Calculations on Cs2NaLaCl6 (P4/mmm) (at 4 GPa) with r2SCAN yield a lattice constant a of 7.379 Å, a lattice constant c of 5.388 Å, a density of 3.624 g/cm³, a mean distance to the nearest neighbour of 2.820 Å, a shortest distance from Cs to its first shell of neighbours of 3.690 Å and a longest distance from Cs to its first shell of neighbours of 3.751 Å. Experimentally, Cs2NaLaCl6 (elpasolite, Fm-3m) has a density of 3.26 g/cm³ (single crystal, Ce-doped).
Calculations on bismuth oxide (Bi2O3) (Fdd2) with PBEsol yield a lattice constant a of 10.86 Å, a lattice constant b of 16.96 Å, a lattice constant c of 3.554 Å, a density of 9.459 g/cm³, a mean distance to the nearest neighbour of 2.217 Å and a shortest distance from O to its first shell of neighbours of 2.212 Å. As measured, Bi2O3 (α (bismite), P21/c) has a density of 9.371 g/cm³ (298 K, X-ray density).
With LDA, we obtain for Hf2O8TaW (Cmmm) ((001) plane strained biaxially by -2%) a lattice constant a of 6.586 Å, a lattice constant b of 6.726 Å, a lattice constant c of 6.237 Å, a density of 10.22 g/cm³, a mean distance to the nearest neighbour of 2.001 Å and a shortest distance from Ta to its first shell of neighbours of 1.975 Å.
Calculations on Br3Cl5Zr2 (P1) ((001) plane strained biaxially by -1%) with PBE+D3(BJ) yield a lattice constant a of 6.246 Å, a lattice constant b of 6.427 Å, a lattice constant c of 7.684 Å, a density of 3.403 g/cm³, a mean distance to the nearest neighbour of 2.441 Å and a shortest distance from Zr to its first shell of neighbours of 2.328 Å.
With PBEsol, we obtain for As3In7NP3 (Imm2) a lattice constant a of 4.144 Å, a lattice constant b of 4.147 Å, a lattice constant c of 40.44 Å, a density of 5.426 g/cm³, a mean distance to the nearest neighbour of 2.505 Å and a shortest distance from As to its first shell of neighbours of 2.597 Å.
Calculations on SnSi3CGe3 (Cm) (-1% uniaxial strain along [100]) with PBEsol yield a lattice constant a of 7.586 Å, a lattice constant b of 7.600 Å, a lattice constant c of 6.483 Å, a density of 4.686 g/cm³, a mean distance to the nearest neighbour of 2.134 Å and a shortest distance from Sn to its first shell of neighbours of 2.245 Å.
With r2SCAN, we obtain for OII-hafnium oxide ((100) plane strained biaxially by -0.75%) a lattice constant a of 5.550 Å, a lattice constant b of 3.275 Å, a lattice constant c of 6.390 Å, a density of 12.04 g/cm³, a mean distance to the nearest neighbour of 2.120 Å and a shortest distance from O to its first shell of neighbours of 2.104 Å. As measured, unstrained HfO2 (tetragonal, P42/nmc) has a density of 10.01 g/cm³ (theoretical density).
With PBEsol, we obtain for GeNi2Si (Pmc21) a lattice constant a of 3.428 Å, a lattice constant b of 5.628 Å, a lattice constant c of 5.182 Å, a density of 7.245 g/cm³, a mean distance to the nearest neighbour of 2.293 Å and a shortest distance from Ni to its first shell of neighbours of 2.269 Å.
Calculations on ReO3 (P6322) with PBEsol yield a lattice constant a of 4.848 Å, a lattice constant c of 4.446 Å, a density of 8.597 g/cm³, a mean distance to the nearest neighbour of 1.888 Å, a shortest distance from Re to its first shell of neighbours of 1.888 Å and a longest distance from Re to its first shell of neighbours of 1.888 Å. Experiment gives it a = 4.848, c = 4.48 Å. Experiment gives ReO3 (Pm-3m) a density of 7.43 g/cm³.
With rVV10, we obtain for MoSTe (P3m1) ((0001) plane strained biaxially by +2%) a lattice constant a of 3.469 Å, a lattice constant c of 26.38 Å, a density of 6.176 g/cm³, a mean distance to the nearest neighbour of 2.598 Å, a shortest distance from Mo to its first shell of neighbours of 2.475 Å and a longest distance from Mo to its first shell of neighbours of 2.763 Å.
Calculations on CsFeMnO4 (Cm) with PBE+U yield a lattice constant a of 13.86 Å, a lattice constant b of 5.762 Å, a lattice constant c of 9.284 Å and a β of the conventional cell of 131.4 °.
With r2SCAN, we obtain for Al3As5Ga3Sb (Cm) ((001) plane strained biaxially by +1%) a lattice constant a of 21.35 Å, a lattice constant b of 4.113 Å, a lattice constant c of 7.026 Å, a density of 4.497 g/cm³, a mean distance to the nearest neighbour of 2.477 Å and a shortest distance from Sb to its first shell of neighbours of 2.596 Å.
Calculations on Au5EuSi3 (Cmcm) with PBE+U yield a lattice constant a of 4.099 Å, a lattice constant b of 13.06 Å and a lattice constant c of 13.56 Å.
Calculations on MoNaO2 (R-3m) ((0001) plane strained biaxially by +2.4%) with PBEsol yield a lattice constant a of 2.894 Å, a lattice constant c of 17.48 Å, a density of 5.930 g/cm³, a mean distance to the nearest neighbour of 2.177 Å, a shortest distance from O to its first shell of neighbours of 2.135 Å and a longest distance from O to its first shell of neighbours of 2.302 Å. In the lab, unstrained MoNaO2 (α-NaFeO2 type, R-3m) shows a = 2.92, c = 17.12 Å.
Calculations on Sc4Al3N7 (R-3m) (-1.5% biaxial strain in the (0001) plane) with r2SCAN yield a lattice constant a of 3.016 Å, a lattice constant c of 52.42 Å, a density of 4.328 g/cm³, a mean distance to the nearest neighbour of 2.118 Å, a shortest distance from Al to its first shell of neighbours of 2.074 Å and a longest distance from Al to its first shell of neighbours of 2.075 Å.
With PBEsol, we obtain for Li2NbO6Ta (R-3) (+1% [11-20] uniaxial strain) a lattice constant a of 5.175 Å, a lattice constant c of 13.68 Å, a density of 5.991 g/cm³, a mean distance to the nearest neighbour of 1.984 Å, a shortest distance from O to its first shell of neighbours of 1.978 Å and a longest distance from O to its first shell of neighbours of 2.011 Å.
With PBEsol, we obtain for CdGeO3 (R-3c) a lattice constant a of 5.279 Å, a lattice constant c of 12.93 Å, a density of 7.440 g/cm³, a mean distance to the nearest neighbour of 1.974 Å, a shortest distance from O to its first shell of neighbours of 1.921 Å and a longest distance from O to its first shell of neighbours of 1.921 Å. Experimentally, CdGeO3 (diopside type, C2/c) has a density of 5.7 g/cm³ (direct density measurement).
Calculations on CrF6Li2 (P42/mnm) with PBEsol yield a lattice constant a of 4.572 Å, a lattice constant c of 8.826 Å, a density of 3.239 g/cm³, a mean distance to the nearest neighbour of 1.863 Å, a shortest distance from Cr to its first shell of neighbours of 1.818 Å and a longest distance from Cr to its first shell of neighbours of 1.837 Å.
With PBEsol, we obtain for N4Ti2VZr (P2/m) ((010) plane strained biaxially by +1%) a lattice constant a of 5.262 Å, a lattice constant b of 3.010 Å, a lattice constant c of 5.316 Å, a density of 6.151 g/cm³, a mean distance to the nearest neighbour of 2.120 Å and a shortest distance from Ti to its first shell of neighbours of 2.086 Å.
Calculations on ZnSiN2 (P3m1) (at 3 GPa) with PBE yield a lattice constant a of 3.054 Å, a lattice constant c of 5.244 Å, a density of 4.762 g/cm³ and a mean distance to the nearest neighbour of 1.784 Å.
Calculations on Ge10Lu9V10 (Immm) with PBE yield a lattice constant a of 5.623 Å, a lattice constant b of 13.47 Å and a lattice constant c of 13.98 Å.
Calculations on MgCdZn4O6 (Cm) (-2.4% uniaxial strain along [010]) with PBE yield a lattice constant a of 17.67 Å, a lattice constant b of 3.258 Å, a lattice constant c of 5.396 Å, a density of 5.283 g/cm³, a mean distance to the nearest neighbour of 2.006 Å and a shortest distance from Mg to its first shell of neighbours of 1.945 Å.
With PBE+D3(BJ), we obtain for GaB5N4P2 (Amm2) a lattice constant a of 6.724 Å, a lattice constant b of 2.826 Å, a lattice constant c of 15.15 Å, a density of 2.789 g/cm³ and a mean distance to the nearest neighbour of 1.561 Å.
Calculations on BiO3Ru (R3c) ((0001) plane strained biaxially by -3.6%) with PBE yield a lattice constant a of 5.586 Å, a lattice constant c of 14.03 Å, a density of 9.414 g/cm³, a mean distance to the nearest neighbour of 2.116 Å, a shortest distance from Ru to its first shell of neighbours of 2.055 Å and a longest distance from Ru to its first shell of neighbours of 2.069 Å.
With r2SCAN, we obtain for LiPtSc2 (Fm-3m) a lattice constant a of 6.587 Å, a density of 6.785 g/cm³ and a mean distance to the nearest neighbour of 2.852 Å.
With PBE, we obtain for C2SiTi (P63mc) ((0001) plane strained biaxially by -1%) a lattice constant a of 3.205 Å, a lattice constant c of 10.51 Å, a density of 3.550 g/cm³, a mean distance to the nearest neighbour of 1.921 Å, a shortest distance from C to its first shell of neighbours of 1.888 Å and a longest distance from C to its first shell of neighbours of 2.121 Å.
Calculations on VZn3 (Pm-3m) with PBEsol yield a lattice constant a of 3.765 Å, a density of 7.685 g/cm³ and a mean distance to the nearest neighbour of 2.663 Å. Measurements on VZn3 (Pm-3m) find a = 3.848 Å (diffraction).
Calculations on AlGa2Sb3 (Imm2) (pressurized to 4.5 GPa) with PBE yield a lattice constant a of 4.297 Å, a lattice constant b of 12.85 Å, a lattice constant c of 6.035 Å, a density of 5.299 g/cm³, a mean distance to the nearest neighbour of 2.619 Å and a shortest distance from Ga to its first shell of neighbours of 2.617 Å.
With PBE+U, we obtain for CoF7FeK2 (Imma) a lattice constant a of 7.643 Å, a lattice constant b of 10.77 Å and a lattice constant c of 8.081 Å.
With PBEsol, we obtain for Ta2NbN3 (P-6m2) a lattice constant a of 2.895 Å, a lattice constant c of 17.53 Å, a density of 12.97 g/cm³ and a mean distance to the nearest neighbour of 2.212 Å.
Calculations on HfSi5C5Sn (P3m1) (at 15 GPa) with PBEsol yield a lattice constant a of 3.067 Å, a lattice constant c of 17.59 Å, a density of 5.769 g/cm³, a mean distance to the nearest neighbour of 1.924 Å, a shortest distance from Si to its first shell of neighbours of 1.806 Å and a longest distance from Si to its first shell of neighbours of 1.883 Å.
Calculations on Fe3NaO12V4 (R-3) with PBE+U yield a lattice constant a of 10.50 Å and a lattice constant c of 6.532 Å.